{"compound": "Br1 Co1 O3 Sr2", "space_group": "#11", "method": "r²SCAN+U+rVV10", "formation energy per atom [eV/atom]": -2.34}
{"compound": "B2 Rh1 Sc3", "space_group": "#47", "method": "r²SCAN", "remark": "the magnetic order is undecided", "highest magnetic moment on any atom [μ_B]": 0.68, "Js [T]": 0.05, "abs(P(EF)) [%]": 15}
{"compound": "Au1 Ba5 Hf2 O18 Sc1 Sr1 Ti2", "space_group": "#119", "method": "r²SCAN", "average volume per atom [A^3/atom]": 13.5}
{"compound": "Al2 Mn1 Rh1", "space_group": "#139", "method": "r²SCAN", "bulk modulus [GPa]": 142}
{"compound": "Fe1 O6 Se2 Sn1", "space_group": "#2", "method": "r²SCAN+U+rVV10", "theoretical Eg^dir [eV]": 0.74}
{"compound": "ScGaN2", "space_group": "P3m1", "method": "r²SCAN", "theoretical Eg^dir [eV]": 2.99}
{"compound": "Co2 K4 Na2 O5", "space_group": "#136", "method": "r²SCAN+U", "highest magnetic moment on any atom [μ_B]": 2.33, "Js [T]": 0.00, "magnetic energy difference ΔE = E_other − EFM (lowest-energy other order) [meV per magnetic atom]": -72}
{"compound": "La1 Mn1 O4 Rh1", "space_group": "#2", "method": "r²SCAN+U", "remark": "the magnetic order is undecided", "highest magnetic moment on any atom [μ_B]": 4.27, "Js [T]": 0.53, "abs(P(EF)) [%]": 83, "magnetic energy difference ΔE = E_other − EFM (lowest-energy other order) [meV per magnetic atom]": 0.0}
{"compound": "KTmAgO2", "space_group": "P21/m", "method": "r²SCAN", "mass density [g/cm3]": 7.25, "formation energy ΔEcp relative to the most competing phases [meV/atom]": 45, "total DOS at the Fermi energy [per eV per atom]": 0.05}
{"compound": "Cu1 Hf1 O3", "space_group": "#185", "method": "r²SCAN+U", "remark": "the magnetic order is undecided", "highest magnetic moment on any atom [μ_B]": 0.72, "Js [T]": 0.00, "magnetic energy difference ΔE = E_other − EFM (lowest-energy other order) [meV per magnetic atom]": 0.0}
{"compound": "AlN", "space_group": "F-43m", "expt.": "AlN (P63mc): volume = 10.43 Å³/atom (diffraction)", "method": "r²SCAN+rVV10", "average volume per atom [A^3/atom]": 10.4}
{"compound": "InRu2O6", "space_group": "P42/mnm", "method": "r²SCAN", "mass density [g/cm3]": 6.75, "formation energy ΔEcp relative to the most competing phases [meV/atom]": 18, "crystal binding energy relative to isolated atoms [eV/atom]": 4.85, "total DOS at the Fermi energy [per eV per atom]": 0.31}
{"compound": "As4 Ti3", "space_group": "#220", "method": "r²SCAN+rVV10", "average volume per atom [A^3/atom]": 16.7}
{"compound": "Ga1 Sb2 V5", "space_group": "#140", "system": "double counting: fixed, bands: pbesol, kelvin: 600", "method": "PBEsol+DMFT at 600 K with a fixed double counting", "magnetic-ion contribution to the states at the poorer edge of the DMFT gap (0 if there is no gap or a wide band sets it) [%]": 0.00}
{"compound": "MnNi2Al3", "space_group": "P-3m1", "method": "r²SCAN", "mass density [g/cm3]": 5.55, "formation energy ΔEcp relative to the most competing phases [meV/atom]": 59, "crystal binding energy relative to isolated atoms [eV/atom]": 4.38, "total DOS at the Fermi energy [per eV per atom]": 0.35}
{"compound": "Au1 Sr1 Te3 Y1", "space_group": "#63", "method": "r²SCAN+rVV10", "formation energy per atom [eV/atom]": -1.38}
{"compound": "InNbWN4", "space_group": "Imm2", "method": "r²SCAN", "magnetization M [μB/atom]": 0.00}
{"compound": "Ca3 Sb4 Y2", "space_group": "#14", "method": "r²SCAN", "theoretical Eg^dir [eV]": 0.32}
{"compound": "SiBI7", "space_group": "R3", "system": "(01-12) surface", "method": "r²SCAN", "surface energy [J/m²]": 0.03}
{"compound": "Hf1 La1 O6 Sb1", "space_group": "#149", "method": "r²SCAN+rVV10", "mass density [g/cm3]": 6.91, "formation energy ΔEcp relative to the most competing phases [meV/atom]": 46, "crystal binding energy relative to isolated atoms [eV/atom]": 6.42}
{"compound": "Nb12Mn3Sn", "space_group": "Fm-3", "method": "r²SCAN", "mass density [g/cm3]": 8.26, "formation energy ΔEcp relative to the most competing phases [meV/atom]": -2, "crystal binding energy relative to isolated atoms [eV/atom]": 5.70, "total DOS at the Fermi energy [per eV per atom]": 0.48}
{"compound": "Fe1 Ir1 Si1 Ti1(111) slab", "space_group": "#216", "method": "r²SCAN", "surface energy [J/m²]": 1.95}
{"compound": "RuSi2O7", "space_group": "P2", "method": "r²SCAN+rVV10", "theoretical energy gap [eV]": 0.00}
{"compound": "Ga1 Na1 Se2(110) slab", "space_group": "#140", "method": "r²SCAN+rVV10", "surface energy [J/m²]": 0.31}